DFT results

Be<sub>2</sub>InSi<sub>2</sub>N<sub>5</sub> [P2<sub>1</sub>] | r2SCAN meta-GGA | mean atomic volume: 9.5 Å3/atom
VN [R-3m] | r2SCAN meta-GGA | bulk modulus K: 341 GPa [lab value: VN (Fm-3m): bulk modulus 267.7 GPa (film, from elastic constants measured by line-focus acoustic microscopy)]
Rb<sub>2</sub>TlBi<sub>2</sub>F<sub>10</sub> [Pmmm], start: HSE06 | derived from G0W0@HSE06 | G₀W₀ quasiparticle gap opening relative to HSE06: 2.08 eV
CuNiCoSnS<sub>4</sub> [P2<sub>1</sub>/c] | r²SCAN+rVV10 | maximum local moment m<sub>max</sub>: 2.13 μ_B | μ<sub>0M</sub>: 0.00 T | unsigned degree of spin polarisation at E<sub>F</sub>: 0.00 % | ferromagnetic stabilization energy relative to the lowest competing magnetic order: -25 meV per magnetic atom